Relaxed structures from a DFT study of Au on Mo's site in MoO3 (Pnma)

They can include metastable forms and reference structures, such as a clean host or a free molecule. Learned potentials proposed many of the starting structures, and made any amorphous part.

A periodic cell (AuMo63O192, charge -4, atomic moments summing to 0.9 μB), relaxed in r2SCAN+rVV10:
256
Lattice="0 0 -15.6142 13.7642 0 -7.8071 0 -14.7136 -7.8071" pbc="T T T"
Mo 12.323 -11.954 -27.621
O 10.658 -11.931 -27.485
O 8.12 -13.76 -27.431
O 12.779 -13.793 -27.298
O 12.825 -10.095 -27.3
Mo 8.318 -13.786 -25.698
Mo 8.363 -10.097 -25.691
O 9.975 -13.722 -25.511
O 10.018 -10.098 -25.5
O 6.02 -13.659 -25.446
O 7.83 -11.901 -25.38
O 12.498 -11.936 -25.437
O 12.508 -8.256 -25.447
O 3.764 -14.078 -24.132
Mo 12.31 -11.948 -23.714
Mo 12.307 -8.267 -23.721
Mo 12.316 -4.585 -23.729
O 8.11 -13.764 -23.506
O 10.651 -11.936 -23.52
O 8.124 -10.099 -23.497
O 10.646 -8.273 -23.538
O 8.112 -6.424 -23.498
O 10.654 -4.577 -23.54
O 12.808 -13.792 -23.422
O 12.836 -10.102 -23.425
O 12.823 -6.437 -23.407
O 12.865 -2.786 -23.429
O 5.693 -11.878 -23.343
Au 2.251 -13.946 -22.778
Mo 8.325 -13.789 -21.783
Mo 8.328 -10.113 -21.771
Mo 8.327 -6.433 -21.769
Mo 8.311 -2.744 -21.761
O 9.981 -13.784 -21.599
O 9.983 -10.12 -21.593
O 9.983 -6.435 -21.603
O 9.967 -2.742 -21.604
O 6.005 -13.794 -21.522
O 3.766 -12.132 -21.453
O 7.781 -11.947 -21.466
O 12.555 -11.935 -21.548
O 5.935 -10.113 -21.459
O 7.797 -8.277 -21.476
O 12.528 -8.283 -21.548
O 5.989 -6.438 -21.499
O 7.79 -4.588 -21.477
O 12.513 -4.6 -21.542
O 12.56 -0.942 -21.524
O 1.189 -10.057 -21.324
O 3.775 -8.238 -21.321
Mo 5.426 -11.976 -21.223
Mo 5.432 -8.27 -21.172
O 1.133 -13.782 -21.146
Mo 12.349 -11.953 -19.818
Mo 12.312 -8.278 -19.821
Mo 12.294 -4.596 -19.819
Mo 12.312 -0.916 -19.809
O 10.649 -8.297 -19.661
O 10.631 -4.604 -19.658
O 10.648 -0.927 -19.659
O 8.113 -13.786 -19.598
O 12.863 -13.794 -19.561
O 10.689 -11.958 -19.643
O 8.097 -10.112 -19.604
O 8.109 -6.445 -19.615
O 8.073 -2.747 -19.614
O 5.606 -11.963 -19.49
O 12.861 -10.113 -19.517
O 0.875 -8.244 -19.501
O 12.82 -6.444 -19.528
O 12.808 -2.777 -19.488
O 0.881 -11.896 -19.404
O 3.113 -10.142 -19.409
O 5.673 -8.255 -19.447
O 3.08 -6.403 -19.367
O 5.65 -4.641 -19.449
Mo 1.484 -13.791 -19.336
O 3.153 -13.791 -19.341
Mo 1.45 -10.106 -19.232
Mo 1.419 -6.432 -19.211
Mo 8.329 -13.781 -17.869
Mo 8.332 -10.104 -17.876
Mo 8.339 -6.425 -17.883
Mo 8.264 -2.715 -17.879
O 9.984 -13.774 -17.685
O 12.627 -11.964 -17.673
O 9.989 -10.121 -17.72
O 12.525 -8.264 -17.665
O 9.998 -6.46 -17.717
O 9.924 -2.791 -17.682
O 5.967 -13.774 -17.586
O 7.792 -11.948 -17.576
O 5.982 -10.106 -17.587
O 7.809 -8.281 -17.566
O 7.845 -4.628 -17.57
O 12.498 -4.626 -17.647
O 7.909 -0.878 -17.582
O 12.495 -0.93 -17.634
O 1.148 -13.795 -17.512
O 1.245 -10.02 -17.487
O 1.197 -6.42 -17.482
O 6.009 -6.436 -17.549
O 1.274 -2.816 -17.517
O 6.088 -2.824 -17.538
O 3.685 -1.628 -17.536
O 3.785 -11.905 -17.437
O 3.801 -8.234 -17.438
O 3.841 -4.48 -17.411
Mo 5.44 -11.925 -17.279
Mo 5.458 -8.226 -17.265
Mo 5.499 -4.503 -17.223
Mo 4.864 -0.547 -17.054
Mo 12.45 -11.985 -15.935
Mo 12.316 -8.286 -15.934
Mo 12.292 -4.609 -15.921
Mo 12.294 -0.918 -15.912
O 10.653 -8.284 -15.758
O 8.09 -13.791 -15.697
O 0.901 -11.921 -15.661
O 10.785 -11.895 -15.745
O 8.122 -10.115 -15.705
O 8.14 -6.446 -15.689
O 10.632 -4.615 -15.74
O 8.126 -2.763 -15.672
O 10.634 -0.908 -15.735
O 3.129 -13.795 -15.593
O 12.768 -13.799 -15.608
O 5.668 -11.947 -15.55
O 12.854 -10.073 -15.626
O 0.884 -8.254 -15.614
O 12.822 -6.436 -15.603
O 0.866 -4.622 -15.612
O 12.803 -2.769 -15.628
O 0.937 -1.012 -15.578
Mo 1.464 -13.798 -15.477
O 3.11 -10.098 -15.486
O 5.678 -8.274 -15.534
O 3.091 -6.41 -15.489
O 5.702 -4.612 -15.463
O 5.633 -1.063 -15.536
Mo 1.445 -10.101 -15.348
Mo 1.431 -6.418 -15.309
O 3.093 -2.793 -15.324
Mo 1.424 -2.747 -15.249
Mo 8.33 -13.788 -13.968
Mo 8.352 -10.11 -13.977
Mo 8.355 -6.438 -13.965
Mo 8.344 -2.765 -13.958
O 9.988 -13.804 -13.828
O 10.007 -10.111 -13.818
O 10.011 -6.448 -13.789
O 10.002 -2.745 -13.782
O 1.237 -13.799 -13.729
O 7.813 -11.946 -13.68
O 12.579 -11.932 -13.717
O 5.988 -10.105 -13.695
O 7.823 -8.279 -13.665
O 12.507 -8.273 -13.738
O 6.013 -6.454 -13.652
O 12.492 -4.599 -13.741
O 7.8 -0.914 -13.676
O 12.522 -0.937 -13.744
O 5.975 -13.786 -13.642
O 1.209 -10.085 -13.621
O 1.222 -6.434 -13.577
O 7.841 -4.603 -13.645
O 5.986 -2.775 -13.603
O 3.79 -0.848 -13.55
O 3.782 -11.967 -13.538
O 3.796 -8.251 -13.539
O 3.782 -4.639 -13.487
O 1.141 -2.82 -13.511
Mo 5.439 -11.947 -13.382
Mo 5.452 -8.278 -13.37
Mo 5.44 -4.618 -13.377
Mo 5.46 -0.934 -13.403
Mo 12.296 -8.283 -12.015
Mo 12.289 -4.606 -12.015
Mo 12.334 -0.917 -12.012
O 0.957 -11.94 -11.775
O 8.15 -10.092 -11.807
O 10.634 -8.28 -11.841
O 8.136 -6.432 -11.782
O 10.627 -4.59 -11.834
O 8.123 -2.739 -11.777
O 10.676 -0.899 -11.816
O 5.683 -11.871 -11.668
O 0.883 -8.269 -11.732
O 12.804 -6.437 -11.713
O 0.87 -4.629 -11.695
O 12.829 -2.765 -11.709
O 5.679 -0.889 -11.672
O 3.115 -10.069 -11.64
O 5.675 -8.272 -11.639
O 3.091 -6.444 -11.558
O 5.697 -4.625 -11.637
O 3.095 -2.746 -11.589
O 0.883 -0.977 -11.606
O 3.178 -13.861 -11.535
Mo 1.492 -13.809 -11.476
Mo 1.458 -10.113 -11.433
Mo 1.427 -6.442 -11.407
Mo 1.434 -2.769 -11.414
Mo 8.357 -6.422 -10.056
Mo 8.339 -2.745 -10.051
O 10.012 -6.416 -9.882
O 9.994 -2.743 -9.879
O 12.618 -0.913 -9.857
O 1.198 -13.805 -9.819
O 6.059 -10.057 -9.785
O 7.837 -8.248 -9.751
O 5.99 -6.423 -9.756
O 12.509 -4.609 -9.845
O 5.985 -2.745 -9.793
O 7.801 -0.904 -9.757
O 3.836 -11.771 -9.691
O 1.27 -10.075 -9.712
O 1.2 -6.451 -9.681
O 7.819 -4.582 -9.749
O 1.221 -2.85 -9.673
O 3.805 -8.29 -9.63
O 3.791 -4.584 -9.635
O 3.79 -0.946 -9.642
Mo 5.482 -11.883 -9.471
Mo 5.459 -8.254 -9.459
Mo 5.447 -4.577 -9.478
Mo 5.445 -0.904 -9.46
Mo 12.421 -0.888 -8.122
O 10.757 -0.968 -7.95
O 8.084 -2.73 -7.878
O 0.886 -0.951 -7.857
O 0.892 -11.842 -7.78
O 0.874 -8.253 -7.807
O 0.862 -4.623 -7.812
O 5.673 -8.275 -7.729
O 3.08 -6.451 -7.688
O 5.677 -4.562 -7.748
O 3.084 -2.774 -7.652
O 5.66 -0.911 -7.743
O 3.101 -10.144 -7.621
Mo 1.428 -10.157 -7.461
Mo 1.419 -6.461 -7.499
Mo 1.417 -2.777 -7.542
O 1.214 -6.438 -5.767
O 3.788 -4.645 -5.752
O 1.133 -2.794 -5.825
O 5.95 -2.737 -5.799
O 7.774 -0.905 -5.832
O 3.781 -0.893 -5.743
Mo 5.44 -4.601 -5.552
Mo 5.421 -0.905 -5.453
O 0.912 -0.948 -3.971
O 0.826 -4.62 -3.927
O 3.037 -2.876 -3.944
O 5.518 -0.844 -3.728
Mo 1.404 -2.784 -3.634

A periodic cell (AuMo31O96, charge -4, atomic moments summing to 0.9 μB), relaxed in r2SCAN+rVV10 with forces of up to 0.21 eV/Å left:
128
Lattice="0 7.3568 -7.8071 0 -7.3568 -7.8071 -13.7642 0 0" pbc="T T T"
O -9.955 0.36 -14.292
Mo -5.435 0.954 -13.989
O -3.775 1.024 -13.8
O -5.798 -0.871 -13.692
O -1.231 -0.925 -13.696
O -7.61 1.096 -13.66
Mo -8.891 -0.875 -13.534
O -10.144 -1.938 -13.325
O -12.666 0.879 -13.322
Mo -1.488 -0.931 -11.992
Mo -1.472 2.733 -11.992
O -3.158 -0.913 -11.876
O -5.695 -2.74 -11.809
O -8.349 -0.706 -11.811
O -5.622 0.99 -11.806
O -3.138 2.772 -11.83
O -1.017 -2.794 -11.724
O -12.864 -1.009 -11.603
O -1.011 0.896 -11.649
O -10.631 0.976 -11.552
O -12.922 2.79 -11.623
O -8.035 2.88 -11.605
Mo -12.303 0.893 -11.526
Mo -12.396 -2.837 -11.358
O -10.738 -2.998 -11.27
Mo -5.442 -2.724 -10.093
Mo -5.446 0.942 -10.084
Mo -5.411 4.626 -10.068
O -3.784 -2.707 -9.962
O -7.897 -2.738 -9.881
O -3.791 0.888 -9.888
O -3.756 4.627 -9.904
O -5.951 -4.557 -9.783
O -1.259 -4.604 -9.833
O -1.297 -0.988 -9.833
O -6.013 -0.891 -9.848
O -7.796 0.974 -9.815
O -5.933 2.796 -9.775
O -1.3 2.765 -9.84
O -7.793 4.653 -9.772
O -12.781 -2.843 -9.656
O -10.073 -0.868 -9.687
O -12.638 0.894 -9.697
O -12.662 4.638 -9.695
Mo -8.413 -0.883 -9.626
O -9.991 2.778 -9.627
Mo -8.341 -4.587 -9.485
Mo -8.336 2.785 -9.498
O -9.995 -4.838 -9.44
Mo -1.448 -4.624 -8.104
Mo -1.481 -0.947 -8.105
Mo -1.511 2.743 -8.115
Mo -1.394 6.447 -8.102
O -5.641 -6.378 -7.914
O -3.114 -4.484 -7.925
O -5.615 -2.668 -7.934
O -3.147 -0.957 -7.923
O -8.123 -0.887 -7.897
O -5.669 0.94 -7.92
O -3.18 2.754 -7.949
O -5.654 4.626 -7.914
O -3.06 6.309 -7.863
O -1.16 -6.44 -7.813
O -12.955 -4.579 -7.789
O -7.972 -4.488 -7.794
O -10.744 -2.763 -7.806
O -12.945 -0.95 -7.832
O -1.026 0.89 -7.833
O -12.972 2.746 -7.843
O -8.066 2.799 -7.775
O -1.002 4.524 -7.759
O -10.806 4.648 -7.798
O -0.955 -2.761 -7.74
O -10.695 0.942 -7.714
O -13.043 6.318 -7.737
O -8.097 6.398 -7.703
Mo -12.368 0.929 -7.646
Mo -12.399 -2.793 -7.512
Mo -12.459 4.638 -7.469
Au -11.576 -6 -7.224
Mo -5.397 -2.684 -6.199
Mo -5.441 0.972 -6.193
Mo -5.473 4.655 -6.177
O -3.744 -2.673 -5.986
O -3.784 0.963 -6.014
O -1.252 -4.635 -5.902
O -5.875 -4.488 -5.877
O -7.674 -2.667 -5.906
O -5.948 -0.854 -5.866
O -1.288 -0.911 -5.922
O -12.652 0.899 -5.905
O -7.783 0.946 -5.914
O -1.324 2.689 -5.922
O -5.984 2.77 -5.867
O -3.825 4.513 -5.949
O -9.834 -4.463 -5.777
O -12.517 -2.771 -5.76
O -9.947 -0.966 -5.813
O -9.936 2.854 -5.801
O -7.719 4.607 -5.843
O -12.566 4.508 -5.704
Mo -8.3 -0.873 -5.598
Mo -8.289 2.849 -5.57
Mo -8.176 -4.549 -5.548
Mo -1.483 -0.933 -4.196
Mo -1.496 2.726 -4.196
O -5.629 -2.689 -3.986
O -12.924 -0.942 -3.962
O -3.147 -0.904 -4.012
O -10.674 0.929 -3.963
O -5.639 0.95 -3.983
O -3.158 2.707 -3.985
O -0.977 -2.766 -3.918
O -8.124 -0.865 -3.856
O -0.971 0.89 -3.873
O -12.982 2.707 -3.92
O -8.14 2.717 -3.814
O -10.688 -2.742 -3.691
Mo -12.333 0.888 -3.676
Mo -12.362 -2.767 -3.591
Mo -5.422 0.949 -2.256
O -3.768 0.919 -2.063
O -1.246 -0.956 -2.031
O -5.955 -0.888 -1.951
O -12.417 0.872 -1.982
O -7.729 0.928 -1.917
O -9.961 -0.789 -1.792
Mo -8.308 -0.893 -1.643

A periodic cell (AuMo31O96, charge -4, atomic moments summing to 0.9 μB), relaxed in r2SCAN+rVV10 with forces of up to 0.20 eV/Å left:
128
Lattice="0 7.3568 -7.8071 0 -7.3568 -7.8071 -13.7642 0 0" pbc="T T T"
Mo -5.456 0.917 -13.947
O -3.797 0.914 -13.816
O -1.201 -0.962 -13.725
O -7.772 0.916 -13.693
O -5.993 -0.929 -13.636
O -10 -0.762 -13.617
Mo -8.34 -0.912 -13.376
O -12.363 0.926 -13.442
Mo -1.438 -0.917 -12.013
Mo -1.439 2.757 -12.013
O -3.109 -0.916 -11.861
O -3.111 2.75 -11.866
O -5.742 -2.771 -11.768
O -5.692 0.918 -11.789
O -0.961 0.919 -11.754
O -0.942 -2.767 -11.682
O -10.663 -2.688 -11.684
O -12.899 -0.948 -11.686
O -8.169 -0.9 -11.652
O -8.164 2.75 -11.667
O -12.9 2.787 -11.678
Mo -12.23 0.918 -11.587
O -10.559 0.918 -11.477
Mo -12.321 -2.746 -11.449
Mo -5.514 0.914 -10.051
Mo -5.547 -2.795 -10.034
Mo -5.506 4.611 -10.036
O -1.158 -4.625 -9.851
O -3.888 -2.763 -9.862
O -1.275 -0.902 -9.857
O -1.277 2.74 -9.858
O -3.848 4.567 -9.872
O -12.602 0.919 -9.772
O -3.859 0.922 -9.847
O -5.988 -4.622 -9.721
O -12.495 -2.758 -9.716
O -7.799 -2.746 -9.689
O -6.014 -0.914 -9.744
O -7.813 0.922 -9.732
O -6.02 2.752 -9.742
O -12.491 4.607 -9.718
O -7.791 4.6 -9.699
O -10.147 -4.215 -9.608
O -9.988 -1.019 -9.589
O -9.979 2.837 -9.597
Mo -8.614 -4.826 -9.363
Mo -8.336 -0.983 -9.393
Mo -8.33 2.79 -9.393
O -9.614 -6.423 -8.651
Mo -1.33 -4.623 -8.117
Mo -1.443 -0.921 -8.126
Mo -1.441 2.762 -8.127
Mo -1.329 6.463 -8.116
O -5.716 -6.445 -7.855
O -2.997 -4.496 -7.918
O -12.914 -0.912 -7.869
O -3.108 -0.941 -7.915
O -12.909 2.756 -7.874
O -3.106 2.785 -7.911
O -2.997 6.332 -7.916
O -1.056 -6.437 -7.774
O -12.874 -4.5 -7.79
O -5.683 -2.739 -7.836
O -0.917 -2.719 -7.827
O -10.65 0.918 -7.794
O -5.719 0.924 -7.848
O -0.973 0.921 -7.807
O -5.677 4.568 -7.836
O -0.912 4.558 -7.829
O -12.879 6.344 -7.787
O -8.084 -4.477 -7.714
O -8.123 -0.887 -7.652
Mo -12.322 0.922 -7.668
O -8.129 2.741 -7.657
O -8.103 6.318 -7.702
O -10.679 -2.741 -7.561
O -10.673 4.598 -7.586
Mo -12.359 -2.788 -7.485
Mo -12.355 4.637 -7.49
Au -11.205 -6.414 -7.289
Mo -5.459 -2.745 -6.115
Mo -5.457 0.921 -6.128
Mo -5.465 4.582 -6.111
O -3.797 0.928 -6.006
O -1.198 -4.558 -5.917
O -3.805 -2.741 -5.941
O -1.25 -0.922 -5.924
O -12.534 0.923 -5.917
O -1.247 2.763 -5.924
O -3.812 4.575 -5.929
O -9.993 -4.754 -5.826
O -5.986 -4.595 -5.835
O -7.827 -2.744 -5.806
O -5.987 -0.91 -5.807
O -6.004 2.75 -5.796
O -12.629 4.543 -5.752
O -7.84 4.578 -5.781
O -12.646 -2.704 -5.747
O -10.03 -0.889 -5.699
O -7.81 0.926 -5.74
O -10.023 2.729 -5.703
Mo -8.332 -4.601 -5.588
Mo -8.383 -0.917 -5.506
Mo -8.383 2.754 -5.464
Mo -1.424 -0.915 -4.197
Mo -1.422 2.757 -4.198
O -5.717 -2.758 -3.962
O -3.088 -0.889 -3.991
O -5.595 0.914 -3.971
O -3.086 2.729 -3.993
O -10.664 -2.836 -3.883
O -0.946 -2.749 -3.875
O -12.863 -0.917 -3.935
O -0.898 0.92 -3.928
O -12.865 2.759 -3.933
O -8.192 -0.972 -3.769
O -10.603 0.924 -3.817
O -8.238 2.772 -3.716
Mo -12.322 -2.771 -3.645
Mo -12.284 0.92 -3.649
Mo -5.459 0.915 -2.234
O -7.699 0.862 -2.119
O -1.159 -0.893 -2.043
O -12.476 0.922 -1.971
O -3.807 0.928 -1.98
O -10.105 -1.261 -1.853
O -5.944 -0.924 -1.908
Mo -8.519 -0.823 -1.591

A periodic cell (AuMo63O192, charge -5), relaxed in r2SCAN+rVV10:
256
Lattice="0 0 -15.6142 13.7642 0 -7.8071 0 -14.7136 -7.8071" pbc="T T T"
Mo 12.301 -11.966 -27.628
O 10.635 -11.958 -27.484
O 8.122 -13.831 -27.448
O 12.778 -13.8 -27.307
O 12.787 -10.103 -27.313
Mo 8.309 -13.807 -25.713
O 6.039 -13.924 -25.473
O 9.967 -13.867 -25.513
O 12.484 -11.945 -25.456
O 9.909 -10.089 -25.497
O 12.478 -8.251 -25.468
O 7.893 -12 -25.396
Mo 4.897 -12.327 -24.853
O 3.852 -13.54 -24.14
Mo 12.279 -4.601 -23.758
Mo 12.284 -11.96 -23.733
Mo 12.274 -8.27 -23.742
O 10.623 -11.962 -23.558
O 10.613 -8.264 -23.56
O 10.616 -4.616 -23.58
O 8.092 -13.822 -23.515
O 8.107 -10.112 -23.488
O 8.128 -6.438 -23.507
O 12.779 -13.799 -23.44
O 12.787 -10.104 -23.45
O 12.802 -6.446 -23.422
O 12.803 -2.826 -23.442
O 5.625 -11.789 -23.296
Au 2.388 -13.757 -22.785
Mo 8.317 -13.799 -21.794
Mo 8.33 -10.116 -21.774
Mo 8.341 -6.444 -21.783
Mo 8.343 -2.774 -21.794
O 9.975 -13.802 -21.622
O 12.51 -11.937 -21.571
O 9.989 -10.129 -21.605
O 12.471 -8.276 -21.564
O 9.997 -6.432 -21.604
O 12.477 -4.612 -21.561
O 9.998 -2.782 -21.629
O 5.971 -13.809 -21.516
O 7.804 -11.965 -21.484
O 7.831 -8.273 -21.458
O 6 -6.424 -21.471
O 7.812 -4.604 -21.481
O 12.573 -0.933 -21.538
O 5.988 -10.089 -21.392
O 3.768 -11.978 -21.306
O 1.105 -10.053 -21.319
O 3.768 -8.259 -21.314
Mo 5.435 -11.944 -21.217
Mo 5.426 -8.266 -21.19
O 1.236 -13.837 -21.136
Mo 12.314 -11.959 -19.84
Mo 12.266 -8.269 -19.838
Mo 12.274 -4.592 -19.839
Mo 12.315 -0.92 -19.828
O 10.653 -11.977 -19.656
O 10.603 -8.29 -19.661
O 10.612 -4.591 -19.659
O 10.647 -0.944 -19.698
O 8.11 -13.81 -19.606
O 12.84 -13.794 -19.58
O 8.121 -10.133 -19.593
O 8.115 -6.44 -19.601
O 8.137 -2.786 -19.623
O 5.701 -11.992 -19.476
O 12.806 -10.108 -19.539
O 0.842 -8.241 -19.514
O 12.777 -6.437 -19.54
O 5.662 -4.604 -19.453
O 12.808 -2.78 -19.514
Mo 1.506 -13.801 -19.363
O 0.886 -11.911 -19.411
O 3.083 -10.112 -19.405
O 5.673 -8.23 -19.447
O 3.07 -6.434 -19.378
O 3.177 -13.81 -19.292
Mo 1.42 -10.11 -19.249
Mo 1.406 -6.435 -19.229
Mo 8.327 -13.812 -17.877
Mo 8.334 -10.131 -17.867
Mo 8.342 -6.452 -17.877
Mo 8.351 -2.78 -17.894
O 9.983 -13.812 -17.696
O 12.573 -11.952 -17.695
O 9.99 -10.132 -17.699
O 12.466 -8.247 -17.677
O 9.999 -6.447 -17.714
O 12.483 -4.617 -17.659
O 10.008 -2.778 -17.707
O 5.964 -13.822 -17.586
O 7.805 -11.972 -17.574
O 5.98 -10.123 -17.615
O 7.812 -8.29 -17.571
O 5.978 -6.445 -17.566
O 7.822 -4.625 -17.568
O 6.048 -2.809 -17.594
O 7.824 -0.973 -17.58
O 12.481 -0.946 -17.645
O 1.131 -13.802 -17.481
O 3.783 -11.918 -17.465
O 1.2 -10.012 -17.504
O 1.178 -6.42 -17.504
O 1.231 -2.812 -17.544
O 3.827 -1.107 -17.531
O 3.779 -8.29 -17.447
O 3.793 -4.579 -17.442
Mo 5.438 -11.973 -17.3
Mo 5.436 -8.297 -17.299
Mo 5.447 -4.614 -17.275
Mo 5.468 -0.98 -17.278
Mo 12.408 -11.984 -15.957
Mo 12.258 -8.273 -15.945
Mo 12.284 -4.606 -15.931
Mo 12.296 -0.927 -15.921
O 10.595 -8.256 -15.758
O 8.085 -13.804 -15.711
O 0.874 -11.91 -15.676
O 10.742 -11.881 -15.74
O 8.085 -10.137 -15.699
O 8.111 -6.453 -15.703
O 10.622 -4.602 -15.745
O 8.127 -2.784 -15.7
O 10.636 -0.944 -15.727
O 3.14 -13.801 -15.605
O 12.716 -13.795 -15.647
O 5.661 -11.96 -15.58
O 12.769 -10.047 -15.635
O 5.674 -8.307 -15.57
O 0.843 -8.247 -15.638
O 12.795 -6.427 -15.611
O 0.842 -4.629 -15.625
O 12.813 -2.776 -15.629
O 0.808 -1.067 -15.625
Mo 1.471 -13.796 -15.536
O 3.072 -10.1 -15.482
O 3.06 -6.419 -15.511
O 5.665 -4.6 -15.544
O 3.055 -2.717 -15.475
O 5.662 -1.001 -15.535
Mo 1.405 -10.102 -15.372
Mo 1.399 -6.418 -15.322
Mo 1.384 -2.726 -15.284
Mo 8.329 -13.807 -13.984
Mo 8.306 -10.132 -13.967
Mo 8.325 -6.447 -13.973
Mo 8.332 -2.769 -13.974
O 1.204 -13.795 -13.777
O 9.987 -13.793 -13.848
O 9.96 -10.12 -13.799
O 9.98 -6.449 -13.801
O 12.5 -4.596 -13.755
O 9.987 -2.765 -13.793
O 12.535 -0.942 -13.759
O 5.971 -13.812 -13.673
O 7.778 -11.973 -13.664
O 12.554 -11.949 -13.725
O 1.12 -10.067 -13.654
O 7.783 -8.289 -13.678
O 12.471 -8.259 -13.749
O 5.985 -6.441 -13.701
O 7.805 -4.61 -13.677
O 5.979 -2.784 -13.657
O 7.799 -0.934 -13.674
O 3.774 -11.97 -13.567
O 5.951 -10.133 -13.641
O 3.784 -8.226 -13.582
O 1.197 -6.44 -13.589
O 3.777 -4.622 -13.53
O 1.179 -2.815 -13.524
O 3.784 -0.918 -13.528
Mo 5.434 -8.28 -13.373
Mo 5.434 -4.612 -13.373
Mo 5.447 -0.927 -13.385
Mo 5.419 -11.973 -13.305
Mo 12.272 -8.285 -12.025
Mo 12.287 -4.604 -12.029
Mo 12.327 -0.924 -12.03
O 10.61 -8.281 -11.851
O 10.624 -4.592 -11.866
O 10.665 -0.917 -11.857
O 0.899 -11.921 -11.81
O 8.061 -10.133 -11.819
O 3.023 -9.977 -11.77
O 0.796 -8.25 -11.756
O 8.096 -6.439 -11.818
O 8.102 -2.773 -11.805
O 5.635 -8.247 -11.653
O 12.795 -6.434 -11.734
O 0.847 -4.638 -11.714
O 12.831 -2.766 -11.732
O 5.683 -0.932 -11.654
O 3.162 -13.758 -11.611
O 5.552 -12.028 -11.59
O 3.058 -6.473 -11.575
O 5.666 -4.629 -11.647
O 3.099 -2.772 -11.582
O 0.884 -0.984 -11.58
Mo 1.478 -13.782 -11.529
Mo 1.389 -10.089 -11.469
Mo 1.396 -6.446 -11.421
Mo 1.434 -2.775 -11.432
Mo 8.248 -10.168 -10.084
Mo 8.324 -6.461 -10.087
Mo 8.33 -2.781 -10.077
O 1.201 -13.782 -9.87
O 9.982 -6.436 -9.922
O 12.494 -4.621 -9.875
O 9.987 -2.772 -9.92
O 12.588 -0.925 -9.889
O 3.683 -11.319 -9.792
O 7.82 -8.258 -9.776
O 5.995 -6.45 -9.751
O 7.803 -4.607 -9.771
O 5.986 -2.786 -9.781
O 7.804 -0.936 -9.771
O 6.069 -10.069 -9.735
O 1.243 -10.04 -9.743
O 1.172 -6.454 -9.693
O 1.214 -2.882 -9.688
O 3.822 -8.406 -9.61
O 3.794 -4.652 -9.636
O 3.79 -0.995 -9.64
Mo 5.451 -4.659 -9.465
Mo 5.444 -0.96 -9.484
Mo 5.481 -8.385 -9.423
Mo 12.421 -0.895 -8.15
O 8.117 -2.774 -7.907
O 0.887 -0.976 -7.862
O 10.756 -1.01 -7.938
O 0.786 -11.792 -7.82
O 0.821 -8.244 -7.821
O 0.853 -4.629 -7.817
O 5.674 -0.945 -7.753
O 5.689 -8.269 -7.666
O 3.062 -6.475 -7.699
O 5.67 -4.609 -7.734
O 3.091 -2.789 -7.692
O 3.029 -10.142 -7.566
Mo 1.425 -2.779 -7.555
Mo 1.356 -10.132 -7.462
Mo 1.402 -6.462 -7.515
O 5.984 -2.779 -5.896
O 7.814 -0.936 -5.885
O 1.2 -6.442 -5.782
O 1.187 -2.807 -5.825
O 3.777 -0.926 -5.75
O 3.786 -4.63 -5.744
Mo 5.441 -4.603 -5.571
Mo 5.434 -0.933 -5.59
O 0.923 -0.944 -3.994
O 0.853 -4.612 -3.942
O 5.678 -1.004 -3.876
O 3.088 -2.814 -3.849
Mo 1.43 -2.766 -3.649
